{"compound": "GeSi2O6", "space_group": "C222", "system": "biaxially strained by -0.8% in the (001) plane", "method": "DFT-PBEsol", "average volume per atom [Å³ per atom]": 14.5}
{"compound": "KLaHf2Se6", "space_group": "P4/mmm", "system": "at 8 GPa", "method": "PET-OMAD-S (machine-learned potential)", "average volume per atom [Å³ per atom]": 24.7}
{"compound": "Si6Ge3CSn2", "space_group": "P1", "system": "biaxially strained by +3% in the (010) plane", "method": "DFT-PBEsol", "average volume per atom [Å³ per atom]": 21.3}
{"compound": "Ta3Nb3C4", "space_group": "P3m1", "method": "DFT-PBEsol", "average volume per atom [Å³ per atom]": 13.0}
{"compound": "WSe3", "space_group": "P-421m", "method": "PET-MAD-S 1.6 (machine-learned potential)", "average volume per atom [Å³ per atom]": 38.8}
{"compound": "Cu2SeSO8", "space_group": "Amm2", "method": "MACE-MPA-0 (machine-learned potential)", "average volume per atom [Å³ per atom]": 12.5}
{"compound": "Mn2Fe3Ni5", "space_group": "P2/m", "method": "DFT-PBE", "average volume per atom [Å³ per atom]": 11.7}
{"compound": "hexagonal close-packed Ru", "system": "biaxially strained by +0.75% in the (10-10) plane", "method": "DFT-PBE", "average volume per atom [Å³ per atom]": 13.9, "experiment": "unstrained Ru (P63/mmc): volume 13.55 Å³/atom (diffraction)"}
{"compound": "YNbO4", "space_group": "Cmmm", "method": "DFT-PBEsol", "average volume per atom [Å³ per atom]": 13.1, "experiment": "YNbO4 (C2/c): volume 12.22 Å³/atom (diffraction)"}
{"compound": "Ru2CuNi", "space_group": "P2/m", "system": "at 5 GPa", "method": "DFT-r2SCAN", "average volume per atom [Å³ per atom]": 12.2}
{"compound": "In6AlAs4Sb3", "space_group": "Imm2", "method": "SevenNet-l3i5+D3(BJ) (machine-learned potential)", "average volume per atom [Å³ per atom]": 30.4}
{"compound": "ZnGePAs", "space_group": "I212121", "system": "+1% axial strain in the [010] direction", "method": "SevenNet-l3i5 (machine-learned potential)", "average volume per atom [Å³ per atom]": 22.0}
{"compound": "Na2SrGeS4", "space_group": "I-42m", "system": "+3% axial strain in the [001] direction", "method": "MACE-MPA-0 (machine-learned potential)", "average volume per atom [Å³ per atom]": 24.7, "experiment": "unstrained Na2SrGeS4 (R3c): volume 23.15 Å³/atom (296 K, diffraction)"}
{"compound": "GeSi2N4", "space_group": "Pm", "system": "biaxially strained by +1.5% in the (100) plane", "method": "MACE-MPA-0 (machine-learned potential)", "average volume per atom [Å³ per atom]": 11.4}
{"compound": "Co2PtNi", "space_group": "C2/m", "system": "biaxially strained by +2.4% in the (001) plane", "method": "EAM (force field)", "average volume per atom [Å³ per atom]": 11.9}
{"compound": "Ba2SrTi3O9", "space_group": "P4mm", "system": "biaxially strained by +1.5% in the (100) plane", "method": "DFT-PBE", "average volume per atom [Å³ per atom]": 13.4}
{"compound": "AlGaSe2Te", "space_group": "R3m", "method": "r2SCAN+D3(BJ)-ATM", "average volume per atom [Å³ per atom]": 23.6}
{"compound": "Ga5P2As2Sb", "space_group": "Imm2", "method": "GFN1-xTB (tight binding)", "average volume per atom [Å³ per atom]": 24.3}
{"compound": "Zr3Mo2AlN6", "space_group": "P3m1", "method": "SevenNet-l3i5 (machine-learned potential)", "average volume per atom [Å³ per atom]": 11.2}
{"compound": "TaRu3", "space_group": "Pm-3m", "system": "+1.5% axial strain in the [110] direction", "method": "vdW-DF-C09", "average volume per atom [Å³ per atom]": 14.5}
{"compound": "HfVO4", "space_group": "Pc", "system": "biaxially strained by -1% in the (001) plane", "method": "DFT-r2SCAN", "average volume per atom [Å³ per atom]": 10.4}
{"compound": "Al5P4As", "space_group": "Imm2", "system": "-1% axial strain in the [100] direction", "method": "DFT-PBEsol", "average volume per atom [Å³ per atom]": 20.8}
{"compound": "SrCo9Sn2", "space_group": "P4/mbm", "method": "DFT-PBE", "average volume per atom [Å³ per atom]": 14.2}
{"compound": "Sn3As2", "space_group": "Pn-3m", "method": "MACE-MPA-0 (machine-learned potential)", "average volume per atom [Å³ per atom]": 30.8}
{"compound": "zincochromite (ZnCr2O4)", "system": "biaxially strained by -1.2% in the (001) plane", "method": "DFT-r2SCAN", "remark": "not the ground state", "average volume per atom [Å³ per atom]": 10.2, "experiment": "unstrained ZnCr2O4 (Fd-3m): volume 10.32 Å³/atom (298 K, diffraction)"}
{"compound": "Al7P3As4", "space_group": "C2", "method": "GFN1-xTB (tight binding)", "average volume per atom [Å³ per atom]": 21.5}
{"compound": "PbGe7", "space_group": "Pmm2", "method": "GFN1-xTB (tight binding)", "average volume per atom [Å³ per atom]": 26.1}
{"compound": "shandite Co3Sn2S2", "system": "moments aligned ferromagnetically", "method": "DFT-PBE", "average volume per atom [Å³ per atom]": 15.8, "experiment": "Co3Sn2S2 (R-3m): volume 15.54 Å³/atom (diffraction)"}
{"compound": "WRuIr2O8", "space_group": "Cmmm", "system": "biaxially strained by -1% in the (010) plane", "method": "DFT-PBE", "average volume per atom [Å³ per atom]": 11.0}
{"compound": "HfGeSi2O8", "space_group": "Immm", "method": "DFT-r2SCAN", "average volume per atom [Å³ per atom]": 9.4}
{"compound": "NiCu3", "space_group": "Pm-3m", "method": "EAM (force field)", "average volume per atom [Å³ per atom]": 11.6}
{"compound": "SnO2", "space_group": "P63/mmc", "method": "DFT-PBE", "average volume per atom [Å³ per atom]": 29.5, "experiment": "SnO2 (P42/mnm): volume 11.91 Å³/atom (diffraction)"}